Simulation summary

GW (G₀W₀@HSE06) gives C40 CrSi2 (P6222) a calculated band gap of 0.78 eV. Experiment gives CrSi2 (P6222) a band gap of 0.3 eV (approximate value).
r2SCAN+D4 predicts that BaMg (P4/mmm, No. 123) has a calculated band gap of 0.00 eV.
hybrid DFT (HSE06) gives Mg₃Zn₂O₅ (C2/m, No. 12) (biaxially strained by +1.5% in the (010) plane, cell otherwise fixed) a calculated band gap of 4.16 eV.
DFT (PBEsol) gives SnCdS₂ (C2, No. 5) a calculated band gap of 0.42 eV.
DFT (PBEsol) gives In₂GaAlP₄ (P4̄m2, No. 115) a calculated band gap of 1.26 eV. Experimentally, Al0.25Ga0.25In0.5P (alloy, F-43m) has a band gap of 2.25 eV (disordered alloy, at direct-indirect crossover composition).
sX-LDA predicts that AlS (aluminum monosulfide) (P6₃/mmc, No. 194) has a calculated band gap of 1.87 eV.
HSE12+SOC gives scrutinyite (lead dioxide) (uniaxially strained by -0.5% along [100]) a calculated band gap of 0.84 eV. Experiment gives unstrained PbO2 (β, P42/mnm) an optical gap of 1.7 eV.
MN12-SX gives KLiBe2Sb2 (P-3m1) (on the lattice of KLiBe2As2) a calculated band gap of 0.00 eV.
hybrid DFT (HSE06) predicts that GaAl3P3As (Pmm2) has a calculated band gap of 2.08 eV.
SCAN+rVV10 predicts that RbMgTlF₄ (I4mm, No. 107) has a calculated band gap of 4.56 eV.
hybrid DFT (HSE06) gives MgZn₂Se₂Te (Cm, No. 8) a calculated band gap of 1.43 eV.
HISS gives MoCu₂ (P4/mmm, No. 123) a calculated band gap of 0.00 eV.
HISS gives NbW3 (P4/mmm) a calculated band gap of 0.00 eV.
HSEsol+SOC gives Ca₃AuAl₃Si₂ (P6̄2m, No. 189) (using the Ca₃NiAl₃Si₂ cell parameters) a calculated band gap of 0.00 eV.
LC-ωPBE predicts that Cd3ZnSe3Te (Pm) (-1.6% biaxial strain in the (010) plane) has a calculated band gap of 6.23 eV.
MGGAC gives Mg₂Cd₃S₅ (Imm2, No. 44) a calculated band gap of 2.77 eV.
HISS gives B20 RuGe (P2₁3, No. 198) a calculated band gap of 0.84 eV. When it is measured, the band gap is 0.15 eV (B20 cubic, ceramic, electrical resistivity).
r2SCAN+rVV10 gives B4 magnesium selenide a calculated band gap of 3.33 eV. Measurements on MgSe (zincblende, F-43m) find a band gap of 4.0 eV.
HISS predicts that Mg₂InRu₃Ir₃Sn₃ (Imm2, No. 44) has a calculated band gap of 0.00 eV.
hybrid DFT (HSE06) predicts that Sc₃CoAl₃Ge₂ (P6̄2m, No. 189) ((101̄0) plane strained biaxially by +1.5%) has a calculated band gap of 0.00 eV.
rev-vdW-DF2 gives Ti₂Pt₂GeC (R3m, No. 160) a calculated band gap of 0.66 eV.
hybrid DFT (HSE06) gives TiAgB (Cmcm, No. 63) a calculated band gap of 0.00 eV.
r2SCAN+SOC predicts that Ag₃Sb (Pmmn, No. 59) has a calculated band gap of 0.00 eV. Experimentally, Ag3Sb (phase not stated) has a band gap of 0 eV (metallic, no gap).
evGW@r2SCAN predicts that zinc-blende aluminum nitride (uniaxially strained by +4.5% along [001]) has a calculated band gap of 5.36 eV. Experimentally, unstrained AlN (zinc blende, F-43m) has a band gap of 5.34 eV (indirect).